crystal; space group; case; theory; remark; result; experiment
ZnIn; Fd3̄m, no. 227; -; LDA; doubtful; mean Fermi velocity ⟨vF⟩ 13.34 10⁵ m/s; -
cubic HgF₂; -; -; PET-OMAD-S (machine-learned potential); -; B0 105 GPa; bulk modulus 94.4 GPa (powder, high-pressure X-ray diffraction)
CdSr₂O₃; Imm2, no. 44; -; PBEsol; -; B0 99 GPa; -
CaLa2Ir; R3m; at 4 GPa; r2SCAN+SOC; -; volume 32.9 A^3/atom; -
Cu₂MgSiS₄; I4̄2m, no. 121; (001) biaxial strain, ε = +2.25%; PBEsol; -; "E_strain 5.354 meV/atom; direction-averaged in-plane stress σip (positive for tension) 2.068 GPa"; -
TaTiB4; P6/mmm; -; mBEEF; -; density of electronic states g(E) within roughly 0.2 eV on either side of the Fermi level 0.226 states/eV per atom; -
Cd₃HgS₂Te₂; P3m1, no. 156; -; r2SCAN; -; enthalpy of formation -0.52 eV/atom; -
SnGe₈Si₃; P3m1, no. 156; -; PBEsol; -; volume 22.9 A^3/atom; -
Li4AgAu3Se4; C2/m; -; HSE06; "doubtful: it relaxed to a cell whose proportions differ from the given one's by over 8%; without LO-TO splitting"; highest optical phonon frequency at Γ 363 cm-1; -
CdZn₂MgS₂Se₂; Pm, no. 6; -; r2SCAN; -; "mean nearest-neighbour (NN) distance of cadmium for a coordination number of 4 2.566 Å; mean nearest-neighbour (NN) distance of zinc for a coordination number of 4 2.414 Å"; -
ScZr4Cd; Cmmm; -; HSE06; doubtful: it relaxed to a cell whose proportions differ from the given one's by over 8%; density of electronic states g(E) within roughly 0.2 eV on either side of the Fermi level 0.549 states/eV per atom; -
Rh₁₀ScZr; C2/m, no. 12; -2.25% strain along [100], no Poisson relaxation; optB88-vdW; -; density of electronic states g(E) within roughly 0.4 eV on either side of the Fermi level 1.116 states/eV per atom; -